Simulation summary

Task: estimate the N12 result for PbSnO3 (C2/m, no. 12).
Answer: volume 14.9 Å³ per atom
As measured, PbSnO3 (Fd-3m) has a volume of 15.39 Å³/atom (diffraction).

Q: What does TM give for Pt2Si (I4/mmm)?
A: The volume is 15.3 Å³ per atom.
When it is measured, the volume is 15.49 Å³/atom (diffraction).

Q: What does HSE06 hybrid DFT give for L11 PtAg?
A: The volume is 16.0 Å³ per atom.

Task: estimate the HSE06 hybrid DFT result for Mg2AuGaSe4 (I-42m, no. 121) (under 2 GPa).
Answer: volume 24.6 Å³ per atom

Task: estimate the r2SCANh result for Al4PAs2Sb (I-4, no. 82).
Answer: volume 23.6 Å³ per atom

Task: estimate the optB88-vdW result for Nb2O5 (Pmmn, no. 59).
Answer: volume 14.2 Å³ per atom
In the lab, Nb2O5 (C2/c) shows a volume of 11.91 Å³/atom (diffraction).

Q: What does PET-OMat-S (machine-learned potential) give for La2Cu (R-3m, no. 166)?
A: The volume is 30.2 Å³ per atom.

Task: estimate the r2SCAN+rVV10 result for Mg2C3 (Pnnm, no. 58).
Answer: volume 12.4 Å³ per atom

Q: What does r2SCAN+rVV10 give for rock-salt YN (Fm-3m)?
A: The volume is 14.6 Å³ per atom.
In experiments on it, the volume is 14.50 Å³/atom (diffraction).

Task: estimate the GGA-PBEsol result for MgHgS2 (Pmmn, no. 59).
Answer: volume 19.2 Å³ per atom

Task: estimate the r2SCAN meta-GGA result for Sn2Se (P63/mmc, no. 194).
Answer: volume 26.5 Å³ per atom

Q: What does TPSS give for Pd2InAl (P63/mmc, no. 194)?
A: The volume is 16.9 Å³ per atom.

Task: estimate the GGA-PBEsol result for Sc3Ga2N5 (R-3m, no. 166).
Answer: volume 10.4 Å³ per atom

Q: What does PET-OMAD-S (machine-learned potential) give for SrBiAsO6 (P312, no. 149) (-2.4% equibiaxial strain in (0001))?
A: The volume is 14.0 Å³ per atom.

Task: estimate the HISS result for Y2Ag3 (I4/mmm, no. 139).
Answer: volume 22.8 Å³ per atom

Task: estimate the GGA-PBEsol result for SiGe13 (I-4m2, no. 119).
Answer: volume 22.6 Å³ per atom

Task: estimate the TPSSh result for CaMgBiH (P4/nmm, no. 129).
Answer: volume 21.9 Å³ per atom

Q: What does PET-OMat-S (machine-learned potential) give for FeCr2S4 (C2/m, no. 12) (under 6 GPa)?
A: The volume is 13.6 Å³ per atom.
Measurements on FeCr2S4 (Fd-3m) at ambient pressure find a volume of 17.83 Å³/atom (diffraction).

Q: What does AM05+U give for tetragonal scheelite BiVO4 (I41/a, no. 88)?
A: The volume is 12.7 Å³ per atom.
Measurements on BiVO4 (Pbcn) find a volume of 13.46 Å³/atom (diffraction).

Task: estimate the rVV10 result for TaNb2S6H3 (Cm).
Answer: volume 15.5 Å³ per atom

Task: estimate the PET-OMAD-S (machine-learned potential) result for SrBe2PAs (I4mm, no. 107).
Answer: volume 17.1 Å³ per atom

Task: estimate the r2SCAN meta-GGA result for SiSn (P-6m2, no. 187) (under 3 GPa).
Answer: volume 26.0 Å³ per atom

Q: What does HSEsol give for In6SbPTe4 (C2/m, no. 12)?
A: The volume is 26.8 Å³ per atom.

Q: What does r2SCAN meta-GGA give for Li2O (P42/mnm, no. 136) (+1% equibiaxial strain in (001))?
A: The volume is 9.5 Å³ per atom.
When unstrained Li2O (Fm-3m) is measured, the volume is 8.18 Å³/atom (diffraction).

Q: What does r2SCAN meta-GGA give for Ti2WNi (Fm-3m, no. 225) (+1% strain applied along the [001] axis)?
A: The volume is 14.6 Å³ per atom.

Q: What does WC give for BaMgTe2 (P4/mmm, no. 123)?
A: The volume is 35.7 Å³ per atom.

Task: estimate the r2SCAN meta-GGA result for W2RhC (P63/mmc, no. 194).
Answer: volume 13.0 Å³ per atom

Task: estimate the HSE06 hybrid DFT result for Si2CGe (P3m1, no. 156).
Answer: volume 15.2 Å³ per atom

Task: estimate the optB86b-vdW result for LiSr2CuO4 (P4/mmm, no. 123).
Answer: volume 13.2 Å³ per atom

Q: What does DFT-LDA give for Ti2PdN (R-3m, no. 166)?
A: The volume is 12.1 Å³ per atom.

Q: What does GGA-PBEsol give for LaSc4P4As (Imm2, no. 44)?
A: The volume is 20.2 Å³ per atom.

Task: estimate the SCAN+rVV10 result for ZrTaSe2Te2 (P3m1, no. 156).
Answer: volume 26.1 Å³ per atom